First-principles data

Formula, Space group, System, Theory, Remark, Result, experiment
fluorite-type nickel disilicide, -, +1.5% (001) biaxial strain, DFT-LDA, -, mean atomic volume 12.8 Å³ per atom, unstrained NiSi2 (Fm-3m): volume 13.17 Å³/atom (diffraction)
SnSi5Ge6, C2, -, GGA-PBEsol, without LO-TO splitting, highest optical phonon frequency at Γ 401 cm^-1, -
double perovskite barium zinc tungstate, -, uniaxial [110] strain of +2.4%, GGA-PBEsol, -, computed smallest valence-to-conduction band gap at the same k-point 3.085 eV, -
elemental sulfur, P3121, -, HSE06@PBE, -, computed VBM–CBM gap 3.61 eV, "S (native sulfur, Fddd): band gap 2.6 eV (approximate)"
LiVS2, C2/m, -, DFT-LDA, -, DOS within ~0.4 eV of EF 0.567 states/eV per atom; maximum atom-resolved spin moment 0.876 μB, -
ordered Ga0.5Sc0.25Al0.25N, R3m, -, GGA-PBE, -, CBM effective mass 0.39 m₀, -
Pt2SSeTe2, P3m1, -, optB88-vdW, -, mean atomic volume 22.8 Å³ per atom, -
PbCd5S2Se4, Cm, -, GGA-PBE, doubtful: it includes the strain energy of another functional's geometry, heat of formation -0.57 eV/atom, -
AlB2-type hafnium diboride, P6/mmm, +2.4% (0001) biaxial strain, DFT-LDA, -, computed VBM–CBM gap 0.00 eV, "unstrained HfB2 (P6/mmm): band gap 0 eV (a metal, no gap)"
WSSe, P-3m1, +4.5% shear deformation between [1-100] and [11-20], PBE+D3(BJ), -, ε(0) 12.6, -
ZrReS2Te2, P-6m2, at 1.5 GPa, r2SCAN+rVV10, -, DOS within ~0.2 eV of EF 0.900 states/eV per atom, -
Y3TlZnP4, P-43m, "uniaxial ε_[111] = +1.6%, ε⊥ = 0", GGA-PBE, -, CBM effective mass 0.68 m₀, -